Simulation summary

Q: What does PBEsol, from the Fermi surface give for NiAs-type scandium monotelluride (P63/mmc)?
A: The average Drude plasma frequency is 3.20 eV.

Task: estimate the r2SCAN, with independent particles result for Ca2Ni4In3 (Cmce).
Answer: imaginary part of the film's refractive index at 365 nm 2.37 and film RI at 365 nm 1.84

Task: estimate the r2SCANh result for Zn2TiO4 (zinc orthotitanate) (P4322).
Answer: magnetic moment per atom 0.00 μB/atom

Task: estimate the GGA-PBEsol result for In2IrLa (Cmcm).
Answer: ρ 10.28 g cm⁻³, decomposition energy ΔE_d (compound minus competing phases) -16 meV per atom and density of states at the Fermi level 0.50 per eV per atom

Q: What does r2SCAN+rVV10 give for InSbSe3 (P21/m)?
A: The rigidity modulus is 21 GPa and the Young's modulus is 53 GPa.

Task: estimate the HSE06 result for BaBi2Nb2O9 (Fmm2).
Answer: mean atomic volume 14.5 Å3/atom

Task: estimate the Boltzmann equation in r2SCAN+rVV10 result for SnMgCu2Te4 (I-42m).
Answer: proportion of κ_L due to wave-like phonon tunnelling at room temperature (Boltzmann equation, r2SCAN) 1.21 %, anisotropy factor κ_lat(max)/κ_lat(min) at room temperature from the BTE with the r2SCAN meta-GGA 1.27, lowest directional κ_L at room temperature (r2SCAN, phonon BTE) 5.08 W/m-K, mean fractional phonon linewidth at room temperature from r²SCAN Boltzmann transport calculations 1.54 % and average lattice thermal conductivity at room temperature from the Boltzmann transport equation with r2SCAN 6.00 W/m-K

When LiGaTe2 (I-42d) is measured, the band gap is 2.31 eV (chalcopyrite).
Q: What does DD-RSH-CAM with spin-orbit coupling give for chalcopyrite lithium gallium telluride?
A: The calculated E_g is 2.65 eV.

Q: What does HSE06 give for KSbP2S6 (P21)?
A: The lattice contribution to the a-axis thermal conductivity at room temperature (HSE06 + BTE) is 0.43 W/m-K, the phononic thermal conductivity κ_ph parallel to the crystallographic b axis at room temperature from the BTE at the HSE06 level is 0.41 W/m-K, the c-axis κ_l at room temperature obtained by solving the BTE at the HSE06 level is 0.33 W/m-K, the phonon mean free path at which the normalized cumulative κ_L reaches 0.5 (BTE with HSE06, T = 300 K) is 9.5 nm, the average isotopically pure lattice thermal conductivity at room temperature (BTE, HSE06) is 0.39 W/m-K and the Γ_4ph/Γ_total of heat-carrying modes (300 K, BTE, HSE06) is 15.6 %.

Task: estimate the r2SCAN, from the Fermi surface result for InCd3Li6 (P21/m).
Answer: average Drude plasma frequency 5.05 eV

Q: What does HSEsol give for Pb2TeBr2 (C2/m)?
A: The optical permittivity ε_opt is 6.76, the minimum optical vibrational frequency is 3 cm^-1 and the highest phonon frequency is 154.3 cm^-1.

Experiment gives BaTiO3 (perovskite, P4mm) a band gap of 3.3 eV (approximate).
Task: estimate the r²SCAN result for BaTiO3 (Amm2).
Answer: calculated E_g 2.66 eV

Task: estimate the r²SCAN result for CdMg3S4 (P-43m).
Answer: ΔH_f -1.44 eV per atom

Task: estimate the r²SCAN result for In2Y2S (R-3m).
Answer: rigidity modulus 18 GPa and Young's modulus 49 GPa

Q: What does r2SCAN, from the Fermi surface give for NiSc2S (Cmcm)?
A: The average Drude plasma frequency is 3.29 eV.

Task: estimate the r²SCAN result for Cd2BaO3 (Imm2).
Answer: ΔH_f -1.77 eV per atom

Task: estimate the r²SCAN result for InV8C4 (C2/m).
Answer: electron-phonon resistivity at room temperature along the direction of highest conductivity 62.71 μΩ·cm

Q: What does r2SCAN, quasi-harmonic to first order give for ZrSc2N3 (I4/mmm)?
A: The r2SCAN-calculated average linear thermal expansivity at room temperature is 6.8 ppm/K, the mean linear CTE (300–1000 K, r2SCAN) is 8.1 ppm/K, the mode-averaged Grüneisen parameter at room temperature calculated with the r²SCAN functional is 1.68 and the r2SCAN thermal pressure coefficient at room temperature is 4.58 MPa/K.

Q: What does Boltzmann equation in r2SCAN, with P's mass set to 74.9 give for ZnLaPO (P4/nmm) (temperature: 300, mass of: P, mass: 74.9)?
A: The Tr(κ_ph)/3 at room temperature from the phonon Boltzmann equation at the r2SCAN level, with one atomic species assigned a different mass is 7.12 W/m-K, the phonon thermal conductivity κ_ph in the highest-κ direction at room temperature, from the Boltzmann equation with r2SCAN and a modified mass for one element is 8.88 W/m-K, the minimum over directions of the lattice thermal conductivity κ_l at room temperature from r2SCAN Boltzmann transport with mass substitution on one element is 3.61 W/m-K, the ratio of maximum to minimum directional lattice thermal conductivity at room temperature from the Boltzmann transport equation with r2SCAN and an altered atomic mass for one element is 2.46, the direction-averaged κ_L at room temperature without isotope scattering (r2SCAN phonon BTE, modified atomic mass for one element) is 7.18 W/m-K and the mean phonon Γ/ω at room temperature (r2SCAN BTE, atomic mass of one species altered) is 1.73 %.

Task: estimate the r2SCAN+rVV10 result for Bi2SnZn (I-42d).
Answer: light transmittance τ_v of a layer of thickness 10 nm under daylight illumination 31 %, plasmonic quality factor −ε_1/ε_2 at 633 nm 0.00, reflectance (633 nm) 40 %, absolute reflectance anisotropy between polarizations at 633 nm 2 points and redness minus yellowness (a* − b*) 1.0

When LaBO3 (high-temperature monoclinic, P21/m) is measured, the density is 5.12 g/cm³ (X-ray density).
Q: What does HSE06 give for aragonite-type lanthanum borate?
A: The calculated minimum direct band gap is 6.70 eV, the ρ is 5.31 g cm⁻³ and the decomposition energy ΔE_d (compound minus competing phases) is -62 meV per atom.

Task: estimate the r²SCAN result for SnK2Se3 (P-1).
Answer: ΔH_f -1.05 eV per atom

Q: What does r²SCAN give for defect chalcopyrite zinc thiogallate?
A: The largest principal value of the r2SCAN BTE lattice thermal conductivity tensor at room temperature is 18.24 W/m-K.

When RbScSe2O6 (P63mc) is measured, the volume is 16.57 Å³/atom (298 K, diffraction).
Q: What does r²SCAN give for RbScSe2O6 (R-3)?
A: The mean atomic volume is 16.4 Å3/atom.